Calculations on Mg2GeSiN4 (Pc) (+3.6% uniaxial strain along [100]) with DFT-PBEsol yield an electron effective mass of 0.29 mₑ.
With DFT-PBE, we obtain for Pb2HfRuO6 (P4mm, no. 99) (at 10 GPa) a cell volume per atom of 12.9 A^3/atom.
With SevenNet-l3i5+D3(BJ) (machine-learned potential), we obtain for NaLiTaNbO6 (R3, no. 146) an E_f of -2.57 eV atom⁻¹.
With DFT-r2SCAN, we obtain for Al4HfGeSi2O14 (Cm, no. 8) a cell volume per atom of 10.8 A^3/atom.
Calculations on RbCo9Au5 (P63/mmc, no. 194) with DFT-PBE yield an E_f of 0.38 eV atom⁻¹.
Calculations on In5Al3P7As (Cm, no. 8) with PBE0@PBE yield a computed minimum vertical band gap of 2.637 eV.
With PET-OMAD-S (machine-learned potential), we obtain for Ge3Si3N8 (P-6, no. 174) (under biaxial strain of +2% in the (0001) plane) (remark: without LO-TO splitting) a top zone-centre optical mode of 932 1/cm.
Calculations on W5Co (Cmmm) (at 7.5 GPa) with MACE-MPA-0 (machine-learned potential) yield a cell volume per atom of 14.9 A^3/atom.
Calculations on TaNbC2 (P4/mmm, no. 123) with SevenNet-l3i5 (machine-learned potential) yield a cell volume per atom of 11.3 A^3/atom.
Calculations on NbMnCoAl (F-43m, no. 216) with DFT-PBEsol yield an E_f of -0.36 eV atom⁻¹.
With revPBE+D3(BJ)+SOC, we obtain for AgAl (P-6m2, no. 187) (+1.6% biaxial (0001) strain at constant perpendicular cell length) an electronic DOS in a window of about ±0.2 eV centered on the Fermi energy of 0.247 states/eV per atom and a ⟨vF⟩ of 9.725 10⁵ m/s.
With WC, we obtain for 2H delafossite CuGaO2 (under biaxial strain of -1% in the (0001) plane) a cell volume per atom of 10.9 A^3/atom. Measurements on unstrained CuGaO2 (R-3m) find a volume of 11.32 Å³/atom (diffraction).